Q: What does DFT-PBEsol give for hexagonal InNi2?
A: The E_f is -0.05 eV atom⁻¹.

Task: estimate the DFT-PBE result for WCoSi (Pnma).
Answer: E_f -0.38 eV atom⁻¹

Q: What does DFT (LDA) give for GeMoCSn (R3m)?
A: The E_f is 0.58 eV atom⁻¹.

Q: What does SevenNet-0 (machine-learned potential) give for ordered Sn0.125Si0.375Ge0.5 (P3m1, trigonal)?
A: The E_f is 0.03 eV atom⁻¹.

Task: estimate the DFT-PBEsol result for GaAl2AsSb2 (Cm).
Answer: E_f -0.20 eV atom⁻¹

Q: What does PET-OMat-S (machine-learned potential) give for BiCuPI (R3m, rhombohedral)?
A: The E_f is -0.06 eV atom⁻¹.

Q: What does PET-OMAD-S (machine-learned potential) give for Ge3C (P2_1/m, monoclinic)?
A: The E_f is 0.79 eV atom⁻¹.

Q: What does DFT-PBE give for TiTaAl6 (P4/mmm)?
A: The E_f is -0.36 eV atom⁻¹.

Q: What does DFT-PBEsol give for cubic perovskite ZrBaO3 (started as Pm-3m)?
A: The E_f is -3.40 eV atom⁻¹.
As measured, it has a formation enthalpy of -1779 kJ/mol (cubic perovskite, powder, 298.15 K, bomb calorimetry).

Task: estimate the PET-OMAD-S (machine-learned potential) result for W3GeSi5 (Cm, monoclinic).
Answer: E_f -0.36 eV atom⁻¹

Task: estimate the SCAN result for Bi2SnSe4 (I-4m2, tetragonal) (remark: doubtful: it includes the strain energy of another functional's geometry).
Answer: E_f -0.24 eV atom⁻¹

Task: estimate the PBE+D3 result for BiSbSTe2 (R3m, rhombohedral) (remark: doubtful: it includes the strain energy of another functional's geometry).
Answer: E_f -0.22 eV atom⁻¹

Task: estimate the PBE+D3(BJ) result for SnZr2Hf2S10 (P-3m1, trigonal).
Answer: E_f -1.47 eV atom⁻¹

Q: What does DFT-PBE give for GeSi2 (I-4m2, tetragonal)?
A: The E_f is 0.02 eV atom⁻¹.

Q: What does PET-OMat-S (machine-learned potential) give for NaCl-type VH?
A: The E_f is -0.17 eV atom⁻¹.

Task: estimate the DFT-PBE result for Ni4Y3Ge4 (Immm, orthorhombic).
Answer: E_f -0.74 eV atom⁻¹

Q: What does DFT-PBE give for MnCaLi3P3 (R-3, rhombohedral)?
A: The E_f is -0.64 eV atom⁻¹.

Q: What does DFT (LDA) give for ZrHfSc4Si2O14 (Cm, monoclinic)?
A: The E_f is -3.60 eV atom⁻¹.

Task: estimate the PET-MAD-S 1.6 (machine-learned potential) result for Zn4Sb2S (P4/mmm, tetragonal).
Answer: E_f 0.06 eV atom⁻¹

Task: estimate the PET-OMat-S (machine-learned potential) result for Al6Ti2Mo (C222, orthorhombic).
Answer: E_f -0.18 eV atom⁻¹

Q: What does DFT (LDA) give for Ga4NPAs2 (R3m, rhombohedral) (remark: doubtful: it includes the strain energy of another functional's geometry)?
A: The E_f is -0.28 eV atom⁻¹.

Q: What does SevenNet-0 (machine-learned potential) give for PdRu3SiGe3 (Pm)?
A: The E_f is -0.41 eV atom⁻¹.

Task: estimate the DFT (LDA) result for RhCa2O4 (Cmce, orthorhombic) (remark: doubtful).
Answer: E_f -2.59 eV atom⁻¹

Task: estimate the DFT-PBE result for GeSiCSn (Pmm2).
Answer: E_f 0.43 eV atom⁻¹

Q: What does DFT-PBE give for Fe11Mn6Sm2C3 (R-3m, rhombohedral)?
A: The E_f is -0.03 eV atom⁻¹.

Q: What does PET-OMat-S (machine-learned potential) give for Sn3P2S3 (P-62m, hexagonal)?
A: The E_f is 0.25 eV atom⁻¹.

Q: What does DFT-r2SCAN give for W4Ta2CN5 (P3m1, trigonal)?
A: The E_f is -0.45 eV atom⁻¹.

Task: estimate the PET-MAD-S 1.6 (machine-learned potential) result for HgAgH3 (Pm-3m, cubic).
Answer: E_f 0.74 eV atom⁻¹

Q: What does DFT (LDA) give for GeZnO2 (Pmn2_1, orthorhombic) (remark: doubtful: it includes the strain energy of another functional's geometry)?
A: The E_f is -1.36 eV atom⁻¹.

Q: What does DFT (LDA) give for ordered Ge1.5Si1.5N4 (R3, rhombohedral) (remark: doubtful: it includes the strain energy of another functional's geometry)?
A: The E_f is -0.96 eV atom⁻¹.

Q: What does PET-OMAD-S (machine-learned potential) give for a nanosheet of GaN?
A: The E_f is -0.17 eV atom⁻¹.

Q: What does DFT-r2SCAN give for IrCu (P-6m2) (remark: doubtful: it includes the strain energy of another functional's geometry)?
A: The E_f is 0.12 eV atom⁻¹.